{"compound": "AlN6Sc4Y", "space_group": "Pm", "system": "lead at the scandium position (site 4 of 4), sublattice concentration 1/16", "method": "r²SCAN", "unit cell dimension a [angstrom]": 4.603, "lattice parameter b [angstrom]": 4.565, "c-axis length [angstrom]": 7.085, "mean dopant–neighbour distance over the 6 closest atoms [angstrom]": 2.337, "relative variation of the volume per atom [%]": 1.370}
{"compound": "ordered MgSn0.5Si0.5N2", "space_group": "P2221", "system": "neutral silicon vacancy, 32-atom cell, μi = μi(pure element)", "method": "HSE", "E_f [eV]": 11.40}
{"compound": "AlFe2Mo", "space_group": "Fm-3m", "system": "(1 1 0) surface, 4.1 Å thick layer", "method": "GGA-PBEsol", "remark": "not the ground state", "γ_surf [J/m²]": 2.55}
{"compound": "Al2Au4CuMg", "space_group": "R-3m", "system": "(10-10) surface, 3.9 Å thick layer", "method": "vdW-DF-cx", "remark": "doubtful: it includes the strain energy of another functional's geometry", "γ_surf [J/m²]": 1.52}
{"compound": "C3Ge6Si5", "space_group": "Cm", "system": "neutral carbon-on-germanium antisite (site 3 of 6), 28-atom cell, μi = μi(pure element)", "method": "rev-vdW-DF2", "remark": "doubtful: it includes the strain energy of another functional's geometry", "E_f [eV]": 1.05}
{"compound": "CoNi3", "space_group": "R-3m", "method": "r²SCAN", "magnetic moment [Bohr magnetons per atom]": 1.00, "measured": "CoNi3 (Fm-3m): saturation moment per atom = 0.9 μB (extrapolated to 0 K and infinite field, magnetic induction)"}
{"compound": "Sc4Pd5Ag", "space_group": "P4/mmm", "method": "r²SCAN", "volume per atom [Å³ per atom]": 17.4}
{"compound": "Cl4MgTl2", "space_group": "C2/m", "system": "oxygen at the chlorine position (2-fold site), O doping level: 8.33%", "method": "OFR2", "cell spin magnetic moment [μB]": 1, "maximum site-projected spin moment [μB]": 0.278}
{"compound": "titanium monoboride", "space_group": "Pnma", "system": "oxygen at the boron position, sublattice concentration 1/16", "method": "HSE", "ΔE_sub [eV]": -1.09}
{"compound": "SrMn2F6", "space_group": "C2/m", "system": "Cr substituting for Mn, 1 in 8", "method": "AM05", "remark": "not the ground state", "cell spin magnetic moment [μB]": 39, "maximum site-projected spin moment [μB]": 4.641}
{"compound": "La2YSn", "space_group": "P4/mmm", "method": "HSE", "density of states within about 0.4 eV of the Fermi energy [states/eV per atom]": 0.983}
{"compound": "Ag2CaSi2", "space_group": "I4/mmm", "system": "neutral silver-on-calcium antisite, supercell of 25 atoms", "method": "HSE", "density of states within about 0.4 eV of the Fermi energy [states/eV per atom]": 0.275}
{"compound": "CZGeS", "space_group": "C2", "method": "r²SCAN", "hole conductivity effective mass (directional harmonic mean) [m_e]": 0.438}
{"compound": "AgCuF6", "space_group": "R-3", "system": "zinc at the copper position, sublattice concentration 1/4", "method": "PBE0-1/3", "computed max. energy gap near EF [eV]": 1.825, "computed electronic gap between occupied and empty levels [eV]": 0.000, "cell spin magnetic moment [μB]": 1, "maximum site-projected spin moment [μB]": 1.342}
{"compound": "2H-WS2", "space_group": "P63/mmc", "system": "sheet, 4 layers", "method": "r²SCAN+rVV10", "E_vac − E_VBM [eV]": 5.31, "measured": "WS2 (R3m): ionisation energy = 5.74 eV (film, 1 layer)"}
{"compound": "discandium trisulfide", "space_group": "Fddd", "system": "(0 0 1) surface, 21.8 Å thick layer", "method": "HSE", "γ_surf [J/m²]": 0.54}
{"compound": "HfTiSi2O8", "space_group": "Immm", "system": "(001) surface, 9.6 Å film", "method": "r²SCAN", "γ_surf [J/m²]": 1.44}
{"compound": "Mn2CoAl", "space_group": "P4mm", "method": "r²SCAN", "E_form [eV atom⁻¹]": -0.19}
{"compound": "InLa2O6Sc", "space_group": "P21/c", "system": "(0 1 0) surface, 8.5 Å thick layer", "method": "r²SCAN+D3(BJ)-ATM", "γ_surf [J/m²]": 1.43}
{"compound": "CaLaPt4", "space_group": "F-43m", "system": "neutral calcium-on-lanthanum antisite, supercell of 24 atoms", "method": "r²SCAN", "average outward relaxation of the first-neighbor shell around the defect [angstrom]": -0.025, "maximum host-atom displacement Δr_max [angstrom]": 0.080}
{"compound": "Ge4NiPt5", "space_group": "Amm2", "system": "neutral platinum vacancy (site 3 of 3), supercell of 30 atoms", "method": "r²SCAN+SOC", "density of states within about 0.4 eV of the Fermi energy [states/eV per atom]": 0.389}
{"compound": "Al4Ni3Rh", "space_group": "P4/mmm", "method": "PET-OMat-S (machine-learned potential)", "lowest ω_opt(Γ) (< 0 if imaginary) [1/cm]": 102.6}
{"compound": "CaSiZn", "space_group": "P63/mmc", "method": "r²SCAN+rVV10", "volume per atom [Å³ per atom]": 20.8}
{"compound": "ordered Cs1.5Li1.5As", "space_group": "R-3m", "system": "neutral cesium vacancy (18-fold site), supercell of 32 atoms", "method": "PBEsol+D3(BJ)", "remark": "doubtful", "cell spin magnetic moment [μB]": 0.114, "maximum site-projected spin moment [μB]": 0.005}